First-principles data

cubic ZnCr2Te4 in Fd-3m, neutral Zn vacancy, 28-atom cell by r2SCAN → density of electronic states g(E) within roughly 0.4 eV on either side of the Fermi level 0.269 states/eV per atom, spin polarization near E_F 35.64 %, total spin moment m_s of the cell 22.89 μ_B, maximum site-projected spin moment 3.274 μ_B
HCuOF in P21/c, neutral O vacancy, 32-atom cell by r2SCAN (remark: doubtful) → calculated largest spacing between adjacent energy levels near the Fermi level 0.870 eV
orthorhombic Ni5Cu2Au2 in Immm by EAM (force field) → compression modulus 126 GPa
tetragonal Nb5Ge2Sb in I4/mcm, neutral H in an interstitial position, 32-atom cell, from the pure elements by PET-OMat-S (machine-learned potential) → energy of formation -0.4 eV
TaNbNi in Fddd, (010) surface, 4.2 Å film by MACE-MPA-0 (machine-learned potential) → γ_surf 2.3 J/m2
monoclinic BiSb3SeTe5 in Cm by r2SCAN+D3(BJ) → formation enthalpy -0.2 eV per atom
ZrS2I2 in C2/m by MACE-MPA-0+D3(BJ) (machine-learned potential) (remark: without LO-TO splitting) → highest Γ-point phonon frequency 522 1/cm
cubic CaGd2O4 in Fd-3m, P replacing O, 1 in 16 by HISS → calculated energy separation between the highest filled and lowest empty states 1.694 eV, total spin moment m_s of the cell 57 μ_B, maximum site-projected spin moment 6.934 μ_B
cubic Al5S8 in F-43m by HSE06 → calculated bandgap energy 0.0 eV
tetragonal ordered W0.8Mo0.2 in I4/m by PBEsol+DMFT → calculated bandgap energy 0.0 eV
rhombohedral LiSc2BiO6 in R3 by SevenNet-l3i5 (machine-learned potential) → formation enthalpy -2.3 eV per atom
monoclinic GaAlNSb in Cc by PBEsol → effective mass of electrons 0.08 m_e
tetragonal AuAl in P4/nmm, neutral Al vacancy, 32-atom cell by HSE06 → density of electronic states g(E) within roughly 0.4 eV on either side of the Fermi level 0.188 states/eV per atom
orthorhombic ordered Mg0.5Zn0.5O(100) surface in Pna2_1, 14.1 Å film by r2SCAN → IP 5.7 eV
monoclinic H2V2O5(100) surface in C2/m, 17.9 Å film by HSE06 (remark: doubtful: the result may owe much to the strain of another method's geometry) → calculated bandgap energy 0.0 eV [lab value: H2V2O5 (C2/m): optical gap = 1.2 eV (nanostructure, absorption onset from reflectance)]
PdAgO3 in Cmmm, neutral Ag-on-Pd antisite, 30-atom cell by r2SCAN (remark: doubtful: the average over energy may be far from the value at the Fermi level itself, and can even change the other way) → density of electronic states g(E) within roughly 0.4 eV on either side of the Fermi level 0.405 states/eV per atom